| Crystal | Space group | System | Method | Remark | Result | expt. |
|---|---|---|---|---|---|---|
| BNi2 | #140 | [001] axis strained uniaxially by +1.2% | HSE06 | - | DOS within ~0.2 eV of E_F 0.366 states/eV per atom; strain energy 0.986 meV per atom; tension-positive uniaxial stress 3.375 GPa | - |
| BaBr3Cs | #167 | - | r2SCAN | - | electron effective mass 0.42 m0 | - |
| InIrLiNb | #216 | - | PET-OMat-S (machine-learned potential) | - | wavenumber of the lowest-lying optical phonon at the Brillouin zone centre (negative if imaginary) 162.6 cm-1 | - |
| BiLaSeY | #8 | - | r²SCAN+D3(BJ)-ATM | - | DOS within ~0.4 eV of E_F 0.431 states/eV per atom | - |
| CdLi2Rb2Se4Zn | #21 | - | HSE06 | - | calculated E_gap 2.7 eV | - |
| AgAu5Zn | #123 | - | TM | - | DOS within ~0.2 eV of E_F 0.270 states/eV per atom | - |
| CuFe2Pd3 | #123 | cell parameters taken from Fe2Pd3Au | r²SCAN+rVV10 | - | net magnetization 1.2 Bohr magnetons per atom | - |
| LuNiZn4 | #187 | - | MACE-MPA-0 (machine-learned potential) | - | shear modulus (VRH average) 52.86 GPa; polycrystalline Young's modulus (Hill) 133.3 GPa; second-order elastic constant C11 166.0 GPa; second-order elastic constant C12 63.69 GPa; second-order elastic constant C13 50.58 GPa; second-order elastic constant C33 174.1 GPa | - |
| C6NbVW4 | #187 | - | PET-OMat-S (machine-learned potential) | - | atomic volume 11 Å³ per atom | - |
| Ag2PbSTe2 | #36 | cell parameters taken from Ag2GeSTe2 | PBEsol | - | DOS within ~0.4 eV of E_F 0.450 states/eV per atom | - |
| B5N4P | I-4 | +1.6% uniaxial strain along [001] | GFN1-xTB (tight binding) | - | strain energy 2.797 meV per atom; tension-positive uniaxial stress 8.019 GPa | - |
| HfO4Si | #141 | - | HSE06 | - | atomic volume 11 Å³ per atom | volume = 10.73 Å³/atom (diffraction) |
| Y2Ni2Te | P-6m2 | - | r2SCAN | - | wavenumber of the lowest-lying optical phonon at the Brillouin zone centre (negative if imaginary) 82.92 cm-1 | - |
| CN2Ru2Ti | #139 | - | PET-OMat-S (machine-learned potential) | - | ΔH_f 0.1 eV/atom | - |
| Mg4S5Se3Zn4 | #156 | - | r2SCAN | - | atomic volume 22 Å³ per atom | - |
| Mo3V2Zr | #65 | - | PET-MAD-S 1.6 (machine-learned potential) | - | incompressibility 153 GPa | - |
| PSi | #166 | pressurized to 3 GPa | LDA | - | wavenumber of the lowest-lying optical phonon at the Brillouin zone centre (negative if imaginary) 99.64 cm-1 | - |
| BrCl5Cs2Pb | #107 | - | PBEsol | doubtful | ε_s 7 | - |
| FeAs2 | I4/mcm | - | PBEsol+SOC | - | DOS within ~0.2 eV of E_F 0.620 states/eV per atom | - |
| Cd3S2Se | #44 | - | HSE06 | - | calculated direct band gap 1.807 eV | - |
| Al4BaS4Se4Sr | #21 | pressurized to 4 GPa | HSE12 | - | calculated E_gap 4.6 eV | - |
| AlCu2Pt | #123 | - | PBEsol | - | wavenumber of the lowest-lying optical phonon at the Brillouin zone centre (negative if imaginary) 124.9 cm-1; e-ph resistivity at 300 K (I ∥ ab) 8.405 uOhm cm; phonon-limited resistivity along the c axis at 300 K 14.18 uOhm cm; dimensionless electron–phonon coupling λ_el-ph 0.360; electron MFP at 300 K 10.57 nm | - |
| Zn4SSeTe2 | Cm | -1.5% uniaxial strain along [010] | r2SCAN | - | wavenumber of the lowest-lying optical phonon at the Brillouin zone centre (negative if imaginary) 49.93 cm-1 | - |
| HfPb2GeO8 | Pmmm | - | r²SCAN+rVV10 | - | ΔH_f -1.9 eV/atom | - |